Calculated properties

La₃PrO₄Cl₄ (space group I4mm) by MACE-MPA-0 (machine-learned potential) → second-order elastic constant C44 22.32 GPa, Poisson's ratio (Voigt–Reuss–Hill average) 0.312, longitudinal wave speed c_L in a polycrystal 4.515 km/s, transverse acoustic velocity v_T in polycrystalline form 2.359 km/s, Debye characteristic temperature from elastic data 292.2 K
CsReS₄ (space group I4₁/amd) by MACE-MPA-0+D3(BJ) (machine-learned potential) → second-order elastic constant C44 9.46 GPa, Poisson's ratio (Voigt–Reuss–Hill average) 0.315, longitudinal wave speed c_L in a polycrystal 2.814 km/s, transverse acoustic velocity v_T in polycrystalline form 1.462 km/s, Debye characteristic temperature from elastic data 153.5 K
In₂NP (space group P-4m2) by PBEsol → second-order elastic constant C44 43.88 GPa, Poisson's ratio (Voigt–Reuss–Hill average) 0.329, empirically estimated Vickers hardness 5.337 GPa, longitudinal wave speed c_L in a polycrystal 4.930 km/s, transverse acoustic velocity v_T in polycrystalline form 2.491 km/s, Debye characteristic temperature from elastic data 306.2 K
ZrSi5C6 (space group P31m) by PET-OMAD-S+D3(BJ) (machine-learned potential) → second-order elastic constant C44 117.7 GPa, Poisson's ratio (Voigt–Reuss–Hill average) 0.253, longitudinal wave speed c_L in a polycrystal 9.777 km/s, transverse acoustic velocity v_T in polycrystalline form 5.624 km/s, Debye characteristic temperature from elastic data 836.9 K
beta-tin nitride (space group P6₃/m) by PBE (remark: doubtful) → second-order elastic constant C44 33.42 GPa, Poisson's ratio (Voigt–Reuss–Hill average) 0.353, empirically estimated Vickers hardness 5.204 GPa, longitudinal wave speed c_L in a polycrystal 5.165 km/s, transverse acoustic velocity v_T in polycrystalline form 2.460 km/s, Debye characteristic temperature from elastic data 319.3 K; vs measured: Sn3N4 (γ, spinel, Fd-3m): Vickers hardness 11 GPa
nickel by PBEsol → second-order elastic constant C44 152.0 GPa, max. atomic spin moment m_s 0.709 μ_B; vs measured: C44 125 GPa (single crystal, 300 K), ordered moment 0.62 μB (for Ni, neutron scattering)
RuFe₂Co (space group P4/mmm) by MACE-MPA-0 (machine-learned potential) → second-order elastic constant C44 132.9 GPa
Pb₃Si₃N₈ (space group P-6) by MACE-MPA-0+D3(BJ) (machine-learned potential) → second-order elastic constant C44 28.05 GPa, Poisson's ratio (Voigt–Reuss–Hill average) 0.320, longitudinal wave speed c_L in a polycrystal 4.133 km/s, transverse acoustic velocity v_T in polycrystalline form 2.128 km/s, Debye characteristic temperature from elastic data 296.2 K
hexagonal diamond tin (space group P6₃/mmc) by GFN1-xTB (tight binding) → second-order elastic constant C44 17.83 GPa
rock-salt HfN (space group Fm-3m) by r²SCAN → second-order elastic constant C44 127.8 GPa, Poisson's ratio (Voigt–Reuss–Hill average) 0.258, longitudinal wave speed c_L in a polycrystal 6.096 km/s, transverse acoustic velocity v_T in polycrystalline form 3.482 km/s, Debye characteristic temperature from elastic data 510.6 K; vs measured: C44 150 GPa (295 K, neutron scattering), Poisson's ratio 0.25 (cubic), Debye temperature 291 K (NaCl type, 298 K, diffraction, X-ray Debye-Waller factors)
BeCo₃O₄ (space group I-42m) by PET-OMat-S (machine-learned potential) (remark: not the ground state) → second-order elastic constant C44 83.02 GPa, Poisson's ratio (Voigt–Reuss–Hill average) 0.318, longitudinal wave speed c_L in a polycrystal 6.599 km/s, transverse acoustic velocity v_T in polycrystalline form 3.409 km/s, Debye characteristic temperature from elastic data 515.6 K
ordered AgTa₀.₅Nb₀.₅O₃ (space group R-3) by SevenNet-l3i5 (machine-learned potential) → second-order elastic constant C44 59.30 GPa
AlBNAs (space group P-6m2) by PET-OMat-S+D3(BJ) (machine-learned potential) → second-order elastic constant C44 4.77 GPa, Poisson's ratio (Voigt–Reuss–Hill average) 0.274
AuSbO2 (space group R-3m) by PET-OMat-S (machine-learned potential) → second-order elastic constant C44 1.45 GPa, Poisson's ratio (Voigt–Reuss–Hill average) 0.446
ordered Ba₀.₅Ca₀.₅RuO₃ (space group P4/mmm) by MACE-MPA-0 (machine-learned potential) → second-order elastic constant C44 50.47 GPa, Poisson's ratio (Voigt–Reuss–Hill average) 0.367, longitudinal wave speed c_L in a polycrystal 6.136 km/s, transverse acoustic velocity v_T in polycrystalline form 2.810 km/s, Debye characteristic temperature from elastic data 403.4 K
Rb₂AuSbI₆ (space group P4/mmm) by MACE-MPA-0 (machine-learned potential) → second-order elastic constant C44 3.32 GPa, Poisson's ratio (Voigt–Reuss–Hill average) 0.333, longitudinal wave speed c_L in a polycrystal 2.261 km/s, transverse acoustic velocity v_T in polycrystalline form 1.132 km/s, Debye characteristic temperature from elastic data 106.6 K
NiPb₃P₄ (space group I-42m) by MACE-MPA-0 (machine-learned potential) → second-order elastic constant C44 6.85 GPa
NaCu₃OS (space group R3m) by MACE-MPA-0 (machine-learned potential) → second-order elastic constant C44 5.51 GPa, Poisson's ratio (Voigt–Reuss–Hill average) 0.448, longitudinal wave speed c_L in a polycrystal 3.659 km/s, transverse acoustic velocity v_T in polycrystalline form 1.127 km/s, Debye characteristic temperature from elastic data 143.8 K
Ga₂AlNAs₂ (space group P3m1) by PET-MAD-S 1.6 (machine-learned potential) → second-order elastic constant C44 42.93 GPa, Poisson's ratio (Voigt–Reuss–Hill average) 0.295, empirically estimated Vickers hardness 6.484 GPa, longitudinal wave speed c_L in a polycrystal 5.450 km/s, transverse acoustic velocity v_T in polycrystalline form 2.941 km/s, Debye characteristic temperature from elastic data 370.1 K
Li3In (space group I4/mmm) by PBEsol → second-order elastic constant C44 31.09 GPa
L12 Ni3Pt (space group Pm-3m) by PBEsol → second-order elastic constant C44 143.2 GPa, max. atomic spin moment m_s 0.724 μ_B, Poisson's ratio (Voigt–Reuss–Hill average) 0.309, longitudinal wave speed c_L in a polycrystal 5.342 km/s, transverse acoustic velocity v_T in polycrystalline form 2.810 km/s, Debye characteristic temperature from elastic data 412.3 K
PbCdI₄ (space group P3m1) by PET-OMAD-S+D3(BJ) (machine-learned potential) → second-order elastic constant C44 9.59 GPa, Poisson's ratio (Voigt–Reuss–Hill average) 0.314
In₅ScN₆ (space group R3) by SevenNet-l3i5 (machine-learned potential) → second-order elastic constant C44 42.91 GPa, Poisson's ratio (Voigt–Reuss–Hill average) 0.336, longitudinal wave speed c_L in a polycrystal 5.531 km/s, transverse acoustic velocity v_T in polycrystalline form 2.746 km/s, Debye characteristic temperature from elastic data 365.3 K
Ca₃Ag₃P₂Bi (space group P-6) by PBE (remark: doubtful) → second-order elastic constant C44 32.66 GPa, Poisson's ratio (Voigt–Reuss–Hill average) 0.268, longitudinal wave speed c_L in a polycrystal 4.129 km/s, transverse acoustic velocity v_T in polycrystalline form 2.323 km/s, Debye characteristic temperature from elastic data 273.0 K
NbNiSi (space group F-43m) by PBE → second-order elastic constant C44 74.63 GPa, Poisson's ratio (Voigt–Reuss–Hill average) 0.325, longitudinal wave speed c_L in a polycrystal 6.417 km/s, transverse acoustic velocity v_T in polycrystalline form 3.271 km/s, Debye characteristic temperature from elastic data 440.6 K
Tl₅Sb₄Bi (space group I-4m2) by PET-OMAD-S (machine-learned potential) → second-order elastic constant C44 20.14 GPa
ordered ScGa₀.₅Al₀.₅O₃ (space group R3), lattice fixed to that of Sc₂InAlO₆ by SevenNet-0 (machine-learned potential) → second-order elastic constant C44 41.73 GPa, Poisson's ratio (Voigt–Reuss–Hill average) 0.289, longitudinal wave speed c_L in a polycrystal 6.685 km/s, transverse acoustic velocity v_T in polycrystalline form 3.642 km/s, Debye characteristic temperature from elastic data 537.3 K
InSc₃O₆ (space group R3) by SevenNet-0 (machine-learned potential) → second-order elastic constant C44 69.21 GPa, Poisson's ratio (Voigt–Reuss–Hill average) 0.320, longitudinal wave speed c_L in a polycrystal 7.358 km/s, transverse acoustic velocity v_T in polycrystalline form 3.782 km/s, Debye characteristic temperature from elastic data 546.4 K
Pb4Al2TaNbO12 (space group I4/mmm), on the lattice of Ba4Al2TaNbO12 by PBE → second-order elastic constant C44 91.22 GPa
rhombohedral Bi2Se3 (space group R-3m) by GFN1-xTB (tight binding) → second-order elastic constant C44 16.02 GPa, Poisson's ratio (Voigt–Reuss–Hill average) 0.331
ordered SnTe₀.₅S₀.₅ (space group P4/mmm), lattice fixed to that of Pb₂TeS by PBE → second-order elastic constant C44 16.27 GPa, Poisson's ratio (Voigt–Reuss–Hill average) 0.204, longitudinal wave speed c_L in a polycrystal 3.489 km/s, transverse acoustic velocity v_T in polycrystalline form 2.127 km/s, Debye characteristic temperature from elastic data 221.2 K
ordered AlP₀.₈As₀.₂ (space group R3m) by GFN1-xTB (tight binding) → second-order elastic constant C44 31.31 GPa